At the DFT-PBEsol level, AlNb₃C₂ [#194] ([0001] axis strained uniaxially by -0.5%) shows a DOS within ~0.4 eV of EF of 0.294 states/eV per atom, a strain energy of 0.252 meV atom⁻¹ and a longitudinal stress in uniaxial tension (+) or compression (−) of -1.420 GPa. According to r2SCAN0, MnK₆Se₄ [#186] (spins antiparallel between neighbouring (0001) planes) has a calculated lowest direct band-gap energy E_dir of 3.519 eV and a max. atomic spin moment ms of 4.483 μ_B. At the optB88-vdW level, ordered W₀.₇₅Mo₀.₂₅Te₂ [#187] shows a V/N of 27.4 Å³/atom. According to DFT-PBEsol, zinc-blende aluminium antimonide (-2.4% [110] uniaxial strain, lateral dimensions fixed) (remark: without LO-TO splitting) has a highest-frequency Γ mode without LO–TO splitting of 321 cm^-1. In experiments on unstrained AlSb (F-43m), the highest zone-centre phonon is 319 cm⁻¹ (infrared reststrahlen reflectivity). According to DFT-PBE, NbLaPb₂O₆ [#25] (-3% [001] uniaxial strain, lateral dimensions fixed) (remark: doubtful) has an orientationally averaged effective hole mass (harmonic average) of 0.924 m_e. According to PBE+D3, SnSe2 [I-42d] has an enthalpy of formation of -0.28 eV per atom. In experiments on SnSe2 (P-3m1), the formation enthalpy is -124.7 kJ/mol, or -0.4308 eV/atom (298 K). According to optB88-vdW, TaP [P-6m2] has a V/N of 16.1 Å³/atom. At the DFT-HSE06 level, a sheet of VS2 shows a calculated bandgap energy of 0.00 eV. At the GLLB-SC level, strontium dihydride [#225] shows a calculated bandgap energy of 3.32 eV. At the AM05 level, CoBe₅O₆ [#8] (remark: not the ground state) shows a net magnetization of 0.25 μB/atom. According to DFT-PBE, rock-salt lead monotelluride [#225] (biaxially strained by +1% in the (001) plane) has a calculated lowest direct band-gap energy E_dir of 0.832 eV. Experimentally, unstrained PbTe (rocksalt, Fm-3m) has a smallest direct gap of 0.32 eV (300 K). According to DFT-r2SCAN, Ta2NbPN2 [Pm] has a cell length a of 5.534 Å, a b-axis lattice constant of 2.991 Å, a unit-cell edge length c of 5.583 Å, a density ρ of 10.63 g/cm3, a mean nearest-neighbour distance of 2.148 Å and a conventional unit cell angle β of 119.7 deg. According to GW (G0W0@PBE), ordered Mg₀.₅Zn₀.₅O [#25] has a calculated lowest direct band-gap energy E_dir of 4.056 eV. Experimentally, Mg0.5Zn0.5O (alloy, P63mc) has a band gap of 4.5 eV (film). According to DFT (LDA), TiSnBa₂Se₆ [#25] has a calculated bandgap energy of 0.00 eV. According to DFT (LDA), hafnium(IV) telluride [#164] ([0001] axis strained uniaxially by +2.4%) has a lowest optical-branch frequency at the BZ center (negative for an imaginary mode) of 104.1 cm^-1. According to GW (G0W0@PBE), smithsonite (ZnCO3) [R-3c] has a calculated lowest direct band-gap energy E_dir of 7.317 eV.